According to DFT (PBEsol), InSnBi (Cm, monoclinic) has a volume of 27.5 Å³ per atom. At the DFT (PBEsol) level, CSi3 (P-6m2, hexagonal) shows a density of states within about 0.2 eV of the Fermi level of 0.255 states/eV per atom. At the DFT (PBEsol) level, Ga3BAsSb2P (Pm, monoclinic) shows a density of states within about 0.2 eV of the Fermi level of 0.074 states/eV per atom, a shear modulus (Hill average) of 42.41 GPa, a Young's modulus (Hill average) of 105.7 GPa, a Poisson's ratio (Hill average) of 0.246, a Vickers hardness (empirical estimate) of 6.404 GPa and a longitudinal speed of sound in a polycrystal of 4.826 km/s. At the r²SCAN+D3(BJ) level, CsRb2AuF4 (Imm2, orthorhombic) shows a lowest optical phonon at the zone centre (negative if imaginary) of -175.7 cm⁻¹, a mean electronic relative permittivity of 2.611 and a long-wavelength refractive index (mean over directions) of 1.616. At the PET-OMat-S (machine-learned potential) level, GaAl7N8 (Cmmm, orthorhombic) (biaxially strained by +1% in the (001) plane) shows a mean lattice thermal conductivity at 300 K of 20.74 W/(m K) and a mean lattice thermal conductivity at 300 K with a single isotope of each element of 20.81 W/(m K). At the DFT (r2SCAN) level, HfZrN2 (R-3m, rhombohedral) shows a volume of 11.8 Å³ per atom. According to DFT (r2SCAN), RbY2CsS4 (P-6m2, hexagonal) (remark: without LO-TO splitting) has a top optical phonon of 311 cm⁻¹. At the DFT (r2SCAN) level, Zr3MoPt2Si3 (Amm2, orthorhombic) shows an energy of formation of -1.06 eV per atom. According to DD-r²SCANH, AlGaSb2O8 (P2) (+1% biaxial strain in the (001) plane, other dimensions held) has a calculated band gap of 4.67 eV. At the PBEsol+D3(BJ) level, chalcopyrite ZnSiN2 (under 3 GPa) shows a calculated smallest direct gap of 3.362 eV. At the DFT (PBEsol) level, VCoSi (F-43m, cubic) (biaxially strained by +2.4% in the (001) plane) shows a volume of 13.2 Å³ per atom. Experiment gives unstrained VCoSi (Pnma) a volume of 12.23 Å³/atom (293 K, diffraction). According to DFT (r2SCAN), SiC (I212121, orthorhombic) (biaxially strained by +0.5% in the (001) plane) has a lattice constant a of 4.400 Å, a lattice constant b of 4.499 Å, a lattice constant c of 8.934 Å, a density of 3.012 g/cm³, a mean distance to the nearest neighbour of 1.806 Å and a shortest distance from Si to its first shell of neighbours of 1.920 Å. In experiments on unstrained SiC (4-layer polytype, P63mc), the density is 3.2 g/cm³ (ceramic, sintered, mixed 4H/6H, powder with 1.69 wt% O).